{"compound": "c-boron monophosphide", "experiment": "bulk modulus = 172 GPa", "method": "AM05", "bulk modulus B0 [GPa]": 168}
{"compound": "downeyite (selenious anhydride)", "method": "optB88-vdW", "computed lowest direct bandgap [eV]": 3.62}
{"compound": "clinopyroxene calcium magnesium disilicate", "experiment": "volume = 10.98 Å³/atom (diffraction)", "method": "r2SCAN+rVV10", "average volume per atom [A^3/atom]": 10.9}
{"compound": "scacchite (manganous chloride)", "space_group": "R3̄m, No. 166", "experiment": "a = 3.711 Å (hexagonal)", "method": "MS2", "lattice parameter along the a axis [Å]": 3.672, "c lattice constant [Å]": 18.645}